half-Heusler ScPdSb, at 1.5 GPa; DFT-PBEsol; unit cell dimension a: 6.267 Å; crystal density: 7.371 g/cm³; avg. NN distance rNN: 2.714 Å; shortest Sc nearest-neighbour distance: 2.714 Å; longest Sc–X distance (X = first-shell neighbor): 2.714 Å; volumetric change: -1.285 %
TiTaN [P3m1]; PET-OMat-S (machine-learned potential) (remark: without LO-TO splitting); highest optical phonon frequency at Γ: 546 cm-1
cobalt ditelluride [Pnnm]; DFT-PBEsol; net spin moment: 0.1 μB/atom
zinc-blende CdSe [F-43m], -2.4% uniaxial strain along [001], other dimensions held; DFT-PBEsol; CBM effective mass: 0.05 m0 [measured: CdSe (F-43m): electron mass = 0.119 m_e (film, doped, 10.5 nm, 4.2 K, cyclotron resonance)]